First-principles data

Q: What does r²SCAN give for tetragonal Zn4BeO5 [I-4, tetragonal]?
A: The atomic volume is 10.6 Å³ per atom.

Task: estimate the r²SCAN result for CrRuP4 [P2/m].
Answer: atomic volume 14.8 Å³ per atom

Q: What does r²SCAN+rVV10 give for Ag2HgI4 [I-42m]?
A: The atomic volume is 36.5 Å³ per atom.
Measurements on Ag2HgI4 (I-4) find a volume of 36.01 Å³/atom (diffraction).

Task: estimate the r²SCAN result for rhombohedral KH3F4 [R-3c, rhombohedral].
Answer: atomic volume 11.5 Å³ per atom
When it is measured, the volume is 11.86 Å³/atom (diffraction).

Q: What does r²SCAN give for trigonal Zr3TcOs2 [P-3m1, trigonal]?
A: The atomic volume is 17.5 Å³ per atom.

Q: What does r²SCAN give for LiLuHfTe4 [P2/m]?
A: The atomic volume is 29.9 Å³ per atom.

Q: What does r²SCAN give for tetragonal Na3MoO4Cl [P4/nmm, tetragonal]?
A: The atomic volume is 16.4 Å³ per atom.
In experiments on it, the volume is 16.66 Å³/atom (296 K, diffraction).

Q: What does r²SCAN+rVV10 give for monoclinic LaFeBeB [Pc, monoclinic]?
A: The atomic volume is 15.0 Å³ per atom.